Computed values

Compound & Symmetry & Functional & Remark & Result & experiment \\
\hline
NbYO$_4$ & P2/c & MACE-MPA-0+D3(BJ) (machine-learned potential) & - & Voigt–Reuss–Hill shear modulus 62.78 GPa; E$_{VRH}$ 165.4 GPa; Voigt-Reuss-Hill Poisson ratio ν$_{VRH}$ 0.318; longitudinal sound speed in the polycrystalline material 6.560 km s⁻¹; polycrystalline shear wave velocity 3.392 km s⁻¹; θ$_D$ from the mean sound velocity 487.6 K & - \\
ZnCdO$_2$ & P3m1 & PBEsol & doubtful & Voigt–Reuss–Hill shear modulus 24.26 GPa; E$_{VRH}$ 68.07 GPa; elastic tensor component C$_{11}$ 143.8 GPa; elastic tensor component C$_{12}$ 93.45 GPa; elastic tensor component C$_{13}$ 97.99 GPa; elastic tensor component C$_{33}$ 200.2 GPa & - \\
Al5GaP3As3 & P31m & GFN1-xTB (tight binding) & - & Voigt–Reuss–Hill shear modulus 33.44 GPa; E$_{VRH}$ 86.18 GPa; largest normal-mode wavenumber at the simulation cell's Brillouin-zone center 392.9 cm⁻¹; energy relative to the composition-weighted average of Ga$_2$PAs and Al$_2$PAs in their P3m1 forms -21.80 meV atom⁻¹; Voigt-Reuss-Hill Poisson ratio ν$_{VRH}$ 0.288; Vickers hardness (empirical model) 5.050 GPa & - \\
zincblende GaAs & F-43m & PW91 & doubtful: the k-mesh, or the interpolation on it, may be too coarse & Voigt–Reuss–Hill shear modulus 39.05 GPa; E$_{VRH}$ 96.51 GPa; elastic tensor component C$_{11}$ 98.35 GPa; elastic tensor component C$_{12}$ 42.09 GPa; elastic tensor component C$_{44}$ 48.65 GPa; Voigt-Reuss-Hill Poisson ratio ν$_{VRH}$ 0.236 & shear modulus = 46.6 GPa, Young's modulus = 120.4 GPa (zincblende, isotropic polycrystal average), C11 = 118.8 GPa (zinc blende), C12 = 53.8 GPa (cubic, single crystal), C44 = 59.4 GPa (zincblende, single crystal, pure), Poisson's ratio = 0.24 \\
In$_{10}$Ta$_9$Hf$_3$ & C2/m & SevenNet-0 (machine-learned potential) & - & Voigt–Reuss–Hill shear modulus 33.41 GPa; E$_{VRH}$ 91.89 GPa; largest normal-mode wavenumber at the simulation cell's Brillouin-zone center 206.3 cm⁻¹; energy relative to the composition-weighted average of Ta$_6$In$_5$ and Hf$_6$In$_5$ in their P63/mmc forms 1.172 meV atom⁻¹ & - \\
CdMgSc$_6$C$_2$ & Fm-3m & SevenNet-l3i5 (machine-learned potential) & - & Voigt–Reuss–Hill shear modulus 44.31 GPa; E$_{VRH}$ 114.4 GPa; largest normal-mode wavenumber at the simulation cell's Brillouin-zone center 525.2 cm⁻¹; energy relative to the composition-weighted average of Sc$_3$CdC and Sc$_3$MgC in their Pm-3m forms -4.855 meV atom⁻¹ & - \\
ZB InP & - & GFN1-xTB (tight binding) & - & Voigt–Reuss–Hill shear modulus 25.26 GPa; E$_{VRH}$ 67.42 GPa; elastic tensor component C$_{11}$ 90.65 GPa; elastic tensor component C$_{12}$ 56.72 GPa; elastic tensor component C$_{44}$ 32.97 GPa; Voigt-Reuss-Hill Poisson ratio ν$_{VRH}$ 0.335 & shear modulus = 34 GPa, Young's modulus = 92 GPa (zincblende, single crystal, 300 K, any direction within (111) plane, derived from measured elastic constants, ultrasound velocity), C11 = 101.1 GPa (zincblende, 300 K), C12 = 57.6 GPa (cubic ZnS structure), C44 = 46 GPa, Poisson's ratio = 0.292 (isotropic average of measured elastic constants) \\
Ta2Mo3 & Fmmm & MACE-MPA-0 (machine-learned potential) & - & Voigt–Reuss–Hill shear modulus 92.95 GPa; E$_{VRH}$ 251.2 GPa & - \\
Ga$_4$Te$_2$SeS & P3m1 & PBE+D3(BJ) & - & Voigt–Reuss–Hill shear modulus 17.72 GPa; E$_{VRH}$ 44.40 GPa; elastic tensor component C$_{11}$ 81.29 GPa; elastic tensor component C$_{12}$ 20.85 GPa & - \\
zincblende SiGe & F-43m & WC & - & Voigt–Reuss–Hill shear modulus 56.11 GPa; E$_{VRH}$ 137.0 GPa; Voigt-Reuss-Hill Poisson ratio ν$_{VRH}$ 0.221; longitudinal sound speed in the polycrystalline material 6.336 km s⁻¹; polycrystalline shear wave velocity 3.793 km s⁻¹; θ$_D$ from the mean sound velocity 449.8 K & - \\
AlGaNP & R3m & PBE & - & Voigt–Reuss–Hill shear modulus 50.77 GPa; E$_{VRH}$ 130.4 GPa; elastic tensor component C$_{11}$ 160.4 GPa; elastic tensor component C$_{12}$ 68.25 GPa; elastic tensor component C$_{13}$ 52.86 GPa; elastic tensor component C$_{33}$ 248.4 GPa & - \\
ZnAuHf$_4$ & C2/m & PET-OMat-S (machine-learned potential) & - & Voigt–Reuss–Hill shear modulus 53.53 GPa; E$_{VRH}$ 139.3 GPa & - \\
CdHgZnS3 & Cm & Stillinger-Weber (force field) & - & Voigt–Reuss–Hill shear modulus 26.81 GPa; E$_{VRH}$ 71.06 GPa; Voigt-Reuss-Hill Poisson ratio ν$_{VRH}$ 0.325; longitudinal sound speed in the polycrystalline material 4.267 km s⁻¹; polycrystalline shear wave velocity 2.172 km s⁻¹; θ$_D$ from the mean sound velocity 254.4 K & - \\
Cu$_4$Sc$_3$Y & Im-3m & PET-MAD-S 1.6 (machine-learned potential) & - & Voigt–Reuss–Hill shear modulus 39.63 GPa; E$_{VRH}$ 102.0 GPa; largest normal-mode wavenumber at the simulation cell's Brillouin-zone center 218.1 cm⁻¹; energy relative to the composition-weighted average of YCu and ScCu in their Pm-3m forms 20.09 meV atom⁻¹ & - \\
CoCuSi4 & R-3m & PET-OMat-S (machine-learned potential) & - & Voigt–Reuss–Hill shear modulus 38.07 GPa; E$_{VRH}$ 104.2 GPa; elastic tensor component C$_{11}$ 186.3 GPa; elastic tensor component C$_{12}$ 114.4 GPa; elastic tensor component C$_{13}$ 101.9 GPa; elastic tensor component C$_{33}$ 179.6 GPa & - \\
NiTi$_3$O$_6$ & R3 & PET-OMat-S (machine-learned potential) & - & Voigt–Reuss–Hill shear modulus 69.75 GPa; E$_{VRH}$ 187.3 GPa; elastic tensor component C$_{11}$ 303.9 GPa; elastic tensor component C$_{12}$ 154.2 GPa; elastic tensor component C$_{13}$ 148.5 GPa; elastic tensor component C$_{33}$ 275.3 GPa & - \\
In6AlGaP2Sb6 & #44 & PET-MAD-S 1.6+D3(BJ) (machine-learned potential) & - & Voigt–Reuss–Hill shear modulus 22.95 GPa; E$_{VRH}$ 59.77 GPa; largest normal-mode wavenumber at the simulation cell's Brillouin-zone center 323.4 cm⁻¹; energy relative to the composition-weighted average of In$_3$GaPSb$_3$ and In$_3$AlPSb$_3$ in their Amm2 forms 0.454 meV atom⁻¹; Voigt-Reuss-Hill Poisson ratio ν$_{VRH}$ 0.302; Vickers hardness (empirical model) 3.466 GPa & - \\
SnSiO$_4$ & Pmmm & SevenNet-0 (machine-learned potential) & - & Voigt–Reuss–Hill shear modulus 108.5 GPa; E$_{VRH}$ 279.5 GPa; Voigt-Reuss-Hill Poisson ratio ν$_{VRH}$ 0.288; longitudinal sound speed in the polycrystalline material 8.039 km s⁻¹; polycrystalline shear wave velocity 4.389 km s⁻¹; θ$_D$ from the mean sound velocity 668.6 K & - \\
Ga$_3$AlIn$_4$S$_3$Se$_5$ & Pm & PET-OMAD-S+D3(BJ) (machine-learned potential) & - & Voigt–Reuss–Hill shear modulus 17.92 GPa; E$_{VRH}$ 46.22 GPa; largest normal-mode wavenumber at the simulation cell's Brillouin-zone center 383.5 cm⁻¹; energy relative to the composition-weighted average of In$_4$Ga$_4$S$_3$Se$_5$ and In$_4$Al$_4$S$_3$Se$_5$ in their Pm forms -0.260 meV atom⁻¹; Voigt-Reuss-Hill Poisson ratio ν$_{VRH}$ 0.289 & - \\
Sc3BiO6 & R3 & PBEsol & - & Voigt–Reuss–Hill shear modulus 68.16 GPa; E$_{VRH}$ 178.6 GPa; elastic tensor component C$_{11}$ 278.6 GPa; elastic tensor component C$_{12}$ 142.8 GPa; elastic tensor component C$_{13}$ 102.0 GPa; elastic tensor component C$_{33}$ 197.8 GPa & - \\
Ir$_2$MoRuSi$_8$ & P2/m & PET-OMAD-S (machine-learned potential) & doubtful: it relaxed to a cell whose proportions differ from the given one's by over 8% & Voigt–Reuss–Hill shear modulus 38.46 GPa; E$_{VRH}$ 105.0 GPa; largest normal-mode wavenumber at the simulation cell's Brillouin-zone center 401.6 cm⁻¹; energy relative to the composition-weighted average of RuMo$_3$Si$_8$ and RuIr$_3$Si$_8$ in their Cmmm forms 69.37 meV atom⁻¹ & - \\
Cd$_3$ZnO$_4$ & Pm-3m & r2SCAN & - & Voigt–Reuss–Hill shear modulus 56.41 GPa; E$_{VRH}$ 151.1 GPa; Voigt-Reuss-Hill Poisson ratio ν$_{VRH}$ 0.339; longitudinal sound speed in the polycrystalline material 5.430 km s⁻¹; polycrystalline shear wave velocity 2.680 km s⁻¹; θ$_D$ from the mean sound velocity 387.7 K & - \\
Ni$_4$CoGd & Cmmm & MACE-MPA-0 (machine-learned potential) & - & Voigt–Reuss–Hill shear modulus 67.86 GPa; E$_{VRH}$ 176.8 GPa; largest normal-mode wavenumber at the simulation cell's Brillouin-zone center 285.6 cm⁻¹; energy relative to the composition-weighted average of GdNi$_5$ and GdCo$_5$ in their P6/mmm forms 16.44 meV atom⁻¹; Voigt-Reuss-Hill Poisson ratio ν$_{VRH}$ 0.303; longitudinal sound speed in the polycrystalline material 5.154 km s⁻¹ & - \\
Ca2Si & Fm-3m & MACE-MPA-0+D3(BJ) (machine-learned potential) & - & Voigt–Reuss–Hill shear modulus 31.33 GPa; E$_{VRH}$ 77.36 GPa; elastic tensor component C$_{11}$ 105.9 GPa; elastic tensor component C$_{12}$ 19.93 GPa; elastic tensor component C$_{44}$ 25.30 GPa; Voigt-Reuss-Hill Poisson ratio ν$_{VRH}$ 0.235 & - \\
Si$_3$C$_2$Ge & Imm2 & MACE-MPA-0 (machine-learned potential) & - & Voigt–Reuss–Hill shear modulus 68.91 GPa; E$_{VRH}$ 179.9 GPa; Voigt-Reuss-Hill Poisson ratio ν$_{VRH}$ 0.305; Vickers hardness (empirical model) 10.40 GPa; longitudinal sound speed in the polycrystalline material 8.074 km s⁻¹; polycrystalline shear wave velocity 4.276 km s⁻¹ & - \\
Zn$_4$CdSe$_3$Te$_2$ & R3m & Stillinger-Weber (force field) & - & Voigt–Reuss–Hill shear modulus 27.52 GPa; E$_{VRH}$ 72.60 GPa; elastic tensor component C$_{11}$ 119.0 GPa; elastic tensor component C$_{12}$ 54.49 GPa; elastic tensor component C$_{13}$ 41.45 GPa; elastic tensor component C$_{33}$ 95.45 GPa & - \\
Co$_3$Mn & Pm-3m & PET-OMat-S (machine-learned potential) & - & Voigt–Reuss–Hill shear modulus 144.3 GPa; E$_{VRH}$ 302.9 GPa; mixing enthalpy (reference states: Mn and Co, both in space group Fm-3m) 29.99 meV atom⁻¹; Voigt-Reuss-Hill Poisson ratio ν$_{VRH}$ 0.050; longitudinal sound speed in the polycrystalline material 5.719 km s⁻¹; polycrystalline shear wave velocity 3.937 km s⁻¹ & - \\
Bi4PO4Cl & C2/m & MACE-MPA-0 (machine-learned potential) & - & Voigt–Reuss–Hill shear modulus 22.38 GPa; E$_{VRH}$ 57.33 GPa & - \\
PrFe2GaSb & #107 & SevenNet-l3i5 (machine-learned potential) & doubtful: it relaxed to a cell whose proportions differ from the given one's by over 8% & Voigt–Reuss–Hill shear modulus 36.34 GPa; E$_{VRH}$ 92.55 GPa; elastic tensor component C$_{11}$ 122.4 GPa; elastic tensor component C$_{12}$ 53.81 GPa; elastic tensor component C$_{13}$ 50.65 GPa; elastic tensor component C$_{33}$ 76.41 GPa & - \\
Na7LiSe4 & P-43m & PBE & - & Voigt–Reuss–Hill shear modulus 13.97 GPa; E$_{VRH}$ 35.29 GPa; largest normal-mode wavenumber at the simulation cell's Brillouin-zone center 253.6 cm⁻¹; energy relative to the composition-weighted average of Li$_2$Se and Na$_2$Se in their Fm-3m forms 19.77 meV atom⁻¹; Voigt-Reuss-Hill Poisson ratio ν$_{VRH}$ 0.263; longitudinal sound speed in the polycrystalline material 4.087 km s⁻¹ & - \\
PdPtS2 & I4122 & MACE-MPA-0 (machine-learned potential) & - & Voigt–Reuss–Hill shear modulus 25.52 GPa; E$_{VRH}$ 70.96 GPa; largest normal-mode wavenumber at the simulation cell's Brillouin-zone center 387.0 cm⁻¹; energy relative to the composition-weighted average of PtS and PdS in their P42/mmc forms -13.36 meV atom⁻¹; Voigt-Reuss-Hill Poisson ratio ν$_{VRH}$ 0.390 & - \\
AlIn$_4$P$_2$As$_3$ & I-4m2 & PET-MAD-S 1.6 (machine-learned potential) & - & Voigt–Reuss–Hill shear modulus 29.41 GPa; E$_{VRH}$ 76.23 GPa; elastic tensor component C$_{11}$ 108.0 GPa; elastic tensor component C$_{12}$ 28.81 GPa; elastic tensor component C$_{13}$ 49.83 GPa; elastic tensor component C$_{33}$ 88.02 GPa & - \\